First-principles data

compound & symmetry & theory & result & expt. \\
\hline
SeO2 & P42/mbc & AM05 & cell length a 8.606 Å; unit cell dimension c 5.130 Å & a = 8.37, c = 5.062 Å (tetragonal) \\
1:2 ordered perovskite Ba3MgTa2O9 & - & r²SCAN, corrected for spin-orbit coupling & formation energy per atom -3.31 eV per atom & - \\
perovskite TbMnO3 & - & HSE06+D3 & cell length a 5.817 Å; b-axis length 7.302 Å; unit cell dimension c 5.237 Å & a = 5.831, b = 7.403, c = 5.297 Å (diffraction, on the paper's own axes) \\
hexagonal FeGe & P6/mmm & r²SCAN+rVV10 & formation energy per atom -0.01 eV per atom & - \\